According to HISS, zinc at the manganese position in K$_{2}$MnSe$_{2}$ [Ibam, no. 72] (1-in-6 replacement) (remark: not the ground state) has a computed max. energy gap near E$_{F}$ of 3.092 eV, a computed energy of the lowest unoccupied state relative to the highest occupied state of 3.092 eV, a net magnetic moment of the simulation cell (spin only) of 25 μB and a highest spin magnetic moment among all atomic sites of 4.562 μB.
According to HSE, a neutral Kr interstitial in K2BaThS4 [P2/m] (32-atom cell) has a computed max. energy gap near E$_{F}$ of 3.247 eV and a computed energy of the lowest unoccupied state relative to the highest occupied state of 3.247 eV.
According to LC-ωPBE, silicon at the nitrogen position in VNCl$_{4}$ [P-1, no. 2] (1-in-6 replacement) has a computed max. energy gap near E$_{F}$ of 7.431 eV, a computed energy of the lowest unoccupied state relative to the highest occupied state of 7.431 eV and a net magnetic moment of the simulation cell (spin only) of 3 μB.
In the lab, undoped In2O3 (cubic, Ia-3) shows a band gap of 2.8 eV (direct). At the GGA-PBEsol level, manganese at the indium position (site 1 of 2) in c-In$_{2}$O$_{3}$ (1-in-16 replacement) shows a computed max. energy gap near E$_{F}$ of 0.844 eV and a computed energy of the lowest unoccupied state relative to the highest occupied state of 0.000 eV.
In experiments on undoped SrTiO3 (Pm-3m), the band gap is 3.1 eV (powder, diffuse reflectance). According to evGW0@r2SCAN, Ba substituting for Sr in cubic SrTiO3 [Pm-3m] (1 in 8) has a computed max. energy gap near E$_{F}$ of 3.103 eV and a computed energy of the lowest unoccupied state relative to the highest occupied state of 3.103 eV.
According to HISS, Sc$_{2}$ZnVO$_{6}$ [P1, no. 1] (remark: doubtful) has a computed max. energy gap near E$_{F}$ of 4.091 eV.
At the HSE level, lead at the bismuth position in LaBiAl$_{2}$O$_{6}$ [R3, no. 146] (1-in-4 replacement) shows a computed max. energy gap near E$_{F}$ of 3.126 eV, a computed energy of the lowest unoccupied state relative to the highest occupied state of 0.920 eV, a net magnetic moment of the simulation cell (spin only) of 1 μB and a highest spin magnetic moment among all atomic sites of 0.204 μB.
According to DSH, P substituting for N (next to 1 Ga, 2 Ge and 1 Zn) in Zn3Ga2Ge3N8 [P-4] (1 in 16) has a computed max. energy gap near E$_{F}$ of 2.471 eV and a computed energy of the lowest unoccupied state relative to the highest occupied state of 2.471 eV.